Calculated properties

formula  symmetry  case  measured  functional  atomic volume [Å³/atom]
orthorhombic AlGa2AsSb2  Imm2  -  -  r2SCAN+rVV10+SOC  26.5
Sr2SnO4  Cmce  -  -  r2SCAN+D3(BJ)  14.7
cubic InCuCoTi  F-43m  -  -  LAK  15.0
rhombohedral H6O2ICl  R3m  biaxial ε_∥ = -2%, (0001) plane  -  PET-MAD-S 1.6+D3(BJ) (machine-learned potential)  13.5
rhombohedral cesium hexafluoroosmate(V)  R-3m  -  -  DFT (LDA)  16.4
Cd2ZnS2Te  Imm2  -  -  hybrid DFT (HSE06)  26.5
monoclinic Hg4Mg2S3Se3  P2/m  -  -  DFT-PBEsol  21.0
titanite-type CaGe2O5  C2/c  biaxial ε_∥ = +1%, (001) plane  unstrained CaGe2O5 (P1): volume 11.28 Å³/atom (diffraction)  DFT (r2SCAN)  11.6
rhombohedral Al2CaAs2  R-3m  -  -  PET-OMAD-S (machine-learned potential)  22.9
orthorhombic Cu2SrSiTe4  I222  -  -  optB88-vdW  29.8
trigonal cadmium chloride  P3m1  -  CdCl2 (R-3m): volume 24.94 Å³/atom (diffraction)  r2SCAN+D3(BJ)-ATM  25.0
RbAuS2  P4/mbm  -  -  WC  25.5
AlB3N4  P-4m2  at 6 GPa  -  PET-OMAD-S (machine-learned potential)  6.8
rhombohedral Li5Cl4F  R-3m  -  -  vdW-DF2  15.6
monoclinic Mo3Nb2  C2/m  -  -  mBEEF  16.1
InGaSSe  R3m  -3% biaxial strain in the (0001) plane  -  r2SCAN+D3(BJ)  24.2
Cs2CaS2  Ibam  -  -  PET-OMat-S (machine-learned potential)  38.9
monoclinic Ga2In2PSbN2  Pm  -  -  PET-OMat-S (machine-learned potential)  19.8
SC16 gallium arsenide  Pa-3  +1% uniaxial strain parallel to [001]  unstrained GaAs (F-43m): volume 22.59 Å³/atom (diffraction)  GFN1-xTB (tight binding)  22.2
tetragonal BiLaO2Te  I4mm  -  -  DFT (r2SCAN)  21.3
tetragonal LuSi2TaO8  I-4  -  -  DFT (r2SCAN)  9.8
tetragonal HfCs2Br5I  I4mm  -2% uniaxial strain parallel to [110]  -  PET-OMat-S (machine-learned potential)  40.9
AlN  F-43m  -  AlN (P63mc): volume 10.43 Å³/atom (diffraction)  DFT (LDA)  10.2
CsCl-type ZnMn  -  -  volume 14.47 Å³/atom (diffraction)  SevenNet-0 (machine-learned potential)  13.6
hexagonal Ca3SeC3  P-6m2  -1.5% uniaxial strain parallel to [0001]  -  DFT (r2SCAN)  18.8
triclinic Cu2BaSiS3Se  P1  -  -  PET-MAD-S 1.6 (machine-learned potential)  23.0
NiAs-type niobium monosulfide  -  +1% uniaxial strain parallel to [1-100]  unstrained NbS (P63/mmc): volume 15.42 Å³/atom (diffraction)  DFT (LDA)  15.0
monoclinic Sn4Pt2Pd  Cm  -  -  MACE-MPA-0 (machine-learned potential)  21.3
NaLiSe2  P-6m2  -  -  HISS  23.2
monoclinic Zn3SSeTe  Cm  -  -  SevenNet-0 (machine-learned potential)  24.3
rocksalt hafnium nitride  -  -1.2% uniaxial strain parallel to [111]  unstrained HfN (Fm-3m): volume 11.53 Å³/atom (diffraction)  hybrid DFT (HSE06)  11.5
Sr2BaAl  P4mm  -  -  SevenNet-0 (machine-learned potential)  45.1